First-principles data

- ordered InAl0.5Ga0.5O3 (R3), +2.4% biaxial strain in the (0001) plane: DFT-PBEsol strain normal to the (0001) plane -2.011 %
- rubidium lead indium phosphide (RbPbInP2) (P-4m2): DFT-PBEsol volume 36 Å³ per atom
- ordered Cd0.5Zn0.5Te (P-4m2), -0.5% uniaxial strain along [100]: DFT-PBEsol computed smallest direct gap 0.811 eV
- ordered Na0.5Li0.5Ta0.5Nb0.5O3 (R3): SevenNet-l3i5+D3(BJ) (machine-learned potential) elastic constant C44 25.85 GPa, Poisson's ratio (Hill average) 0.302, longitudinal speed of sound in a polycrystal 5.048 km/s, transverse speed of sound in a polycrystal 2.688 km/s, elastic Debye temperature 390.2 K
- Sn2C3Si3 (Cm), +2.25% uniaxial strain along [001]: DFT-r2SCAN density of states within about 0.2 eV of the Fermi level 0.138 states/eV per atom, energy relative to the unstrained cell 5.325 meV/atom, uniaxial stress, positive in tension 4.974 GPa
- intermetallic PdNi7 (P2/m), +3% biaxial strain in the (001) plane: DFT-PBEsol volume 11 Å³ per atom
- vanadium dioxide(R): DFT-PBEsol elastic constant C13 164.6 GPa, elastic constant C33 435.1 GPa, elastic constant C44 135.3 GPa, Poisson's ratio (Hill average) 0.293
- ordered GaTe0.5S0.5 (Fmmm): PET-MAD-S 1.6 (machine-learned potential) volume 26 Å³ per atom
- magnesium yttrium selenide (MgY2Se4) (P-6m2): PET-OMat-S (machine-learned potential) (remark: without LO-TO splitting) highest zone-center phonon 288 cm⁻¹
- terbium arsenide (I4/mmm), on the lattice of TbP: DFT-PBE magnetic moment 0.0 μB per atom
- yttrium scandium indium nitride (YScIn2N4) (Cm), +2% biaxial strain in the (100) plane, other dimensions held: DFT-r2SCAN mean distance to the nearest neighbour 2.318 Å, shortest distance from N to its first shell of neighbours 2.238 Å, longest distance from N to its first shell of neighbours 2.436 Å
- intermetallic Fe2CoNi (P4mm), +1.5% uniaxial strain along [110]: PET-OMat-S (machine-learned potential) volume 12 Å³ per atom
- V2O5 (P-1): PET-OMAD-S+D3(BJ) (machine-learned potential) bulk modulus 73 GPa; vs observed: V2O5 (Pmmn): bulk modulus 50 GPa
- arsenic tritelluride, nanosheet, +4.8% biaxial strain in its plane: DFT-PBE electron effective mass 0.11 electron masses
- NiAs2O6 (P-31m): DFT-PBEsol formation energy -1.2 eV per atom
- antimony(III) telluride, nanosheet, -1.5% biaxial strain in its plane: DFT-HSE06 electron affinity 3.8 eV
- Pb2HfTiO6 (P4mm): SevenNet-l3i5 (machine-learned potential) formation energy -2.4 eV per atom
- gallium aluminum nitride (GaAl2N3) (P3m1), -1% biaxial strain in the (0001) plane: DFT (LDA) computed band gap 2.8 eV; vs observed: GaAl2N3 (alloy, P63mc): band gap 4.87 eV (film, optical transmittance and reflectance)
- Al2AsSb (P3m1): DFT-PBEsol formation energy -0.2 eV per atom
- ordered Zr0.5Ti0.5NI (Pmm2): DFT (LDA) (remark: doubtful: the gap is so narrow that the bands may be inverted) hole mass (harmonic mean over directions) 0.241 m_e
- CrNiAs (P-62m), -0.75% uniaxial strain along [11-20]: MACE-MPA-0 (machine-learned potential) energy relative to the unstrained cell 0.403 meV/atom, uniaxial stress, positive in tension -1.288 GPa
- hcp magnesium metal, at 4 GPa: RPBE+D3 density of states within about 0.2 eV of the Fermi level 0.400 states/eV per atom
- KLaC2O6 (Cm): DFT-PBE computed smallest direct gap 4.170 eV
- intermetallic IrCoNiAl (F-43m): DFT-PBE density of states within about 0.2 eV of the Fermi level 0.780 states/eV per atom, mean Fermi velocity 2.509 10⁵ m/s, spin polarisation near the Fermi level -57.82 %, largest spin moment on one atom 1.311 μB, Drude plasma energy (mean over directions) 4.383 eV, resistivity times mean free path, ρλ (mean over directions) 11.42 10⁻¹⁶ Ω m²